r2SCAN+rVV10 predicts that GeHfTe$_3$ (Pnma) has a density of 6.64 g/cm³, an energy above competing phases of 39 meV/atom and a cohesive energy of 4.22 eV/atom. r²SCAN predicts that O$_2$Zn$_3$ (P$\bar{4}$m2) has a density of 6.14 g/cm³, an energy above competing phases of 33 meV/atom, a cohesive energy of 3.30 eV/atom and a states at Fermi level of 0.06 per eV per atom. r²SCAN predicts that Al$_5$Fe$_2$Ga$_3$ (Fmm2) has a net magnetic moment of 0.00 μB/atom. r²SCAN gives CaLi$_2$Sb$_2$Te$_3$Ti$_3$ (R3m) a shear modulus of 30 GPa and a Young's modulus of 75 GPa. r2SCAN+rVV10 predicts that Al$_3$O$_6$Sb (P$\bar{3}$) has a density of 4.46 g/cm³, an energy above competing phases of 28 meV/atom and a cohesive energy of 5.98 eV/atom. In experiments on MnGe (cubic B20 (FeSi type), P213), the saturation moment per atom is 1 μB (ceramic, high-field magnetisation). r²SCAN gives MnGe (P6/mmm) a net magnetic moment of 1.10 μB/atom. r²SCAN gives Mn$_3$Nb$_2$V (R$\bar{3}$m) a shear modulus of 99 GPa and a Young's modulus of 242 GPa. r2SCAN+DMFT at 600 K with a fixed double counting gives C$_3$Mo$_2$Nb$_2$ (C2/m) a magnetic ions' share of the states at the poorer edge of the gap by DMFT, taken as 0 if there is no gap or a wide band sets it of 0.00 %. r²SCAN gives As$_4$BaGe$_2$Rh$_2$ (P$\bar{1}$) a formation energy of -0.50 eV/atom. r2SCAN+U predicts that CuAl2O4 (I-42d) has a net magnetic moment of 0.00 μB/atom. r²SCAN predicts that C$_7$Nb$_{10}$ (C2/m) has a shear modulus of 137 GPa and a Young's modulus of 345 GPa. r²SCAN predicts that BCo$_8$ (Fm$\bar{3}$m) has a shear modulus of 80 GPa and a Young's modulus of 215 GPa. r²SCAN predicts that Fe$_4$GeSbTi$_2$ (P4/mmm) has a bulk modulus of 137 GPa. r²SCAN predicts that Cr$_4$Ni$_3$SiV$_8$ (Cmmm) has a largest atomic moment of 2.14 μB, a magnetisation of 0.00 T, a size of the spin polarisation at Fermi level of 0.00 % and a lead of parallel spins over the best other order of -217 meV per magnetic atom. HSE gives BaMn$_2$P$_2$ (I4/mmm) a calculated band gap of 1.03 eV. diffusion Monte Carlo on cohesion (with LDA's fixed nodes) gives MgSc2S4 (Fd-3m) a cohesive energy by diffusion Monte Carlo of 5.01 eV per atom. r²SCAN gives La$_4$Nb$_6$O$_{19}$ (I23) a formation energy of -3.18 eV/atom. r2SCAN+DMFT at 600 K with a fixed double counting, paramagnetic gives HfTi3N (Pmn21) a paramagnet's gap by DMFT of 0.0 eV, a mass enhancement by DMFT of 1.13, an electronic heat capacity coefficient γ by DMFT, per formula unit of 8.1 mJ/(mol K²), a largest instantaneous local moment along one axis by DMFT of 1.58 μB and a paramagnet's largest lasting local moment along one axis by DMFT of 0.10 μB. r²SCAN predicts that Ta6GeBi (P-1) has a volume of 19.5 Å³/atom. r²SCAN gives CoY(10$\bar{1}$0) (P6$_3$/mmc) a work function of 2.52 eV. r²SCAN gives Bi$_3$CaMg$_5$ (P$\bar{3}$m1) a formation energy of -0.41 eV/atom. r²SCAN gives BrCMgSc (P6$_3$mc) a bulk modulus of 79 GPa. G0W0 from r2SCAN gives C$_{26}$H$_{26}$O$_2$N$_{10}$S$_{14}$ (P$\bar{1}$) a calculated excess of the least direct gap over the band gap by G0W0, before the exciton of 0.05 eV. r²SCAN gives W2Fe8Si5 (P42/mnm) a net magnetic moment of 1.25 μB/atom.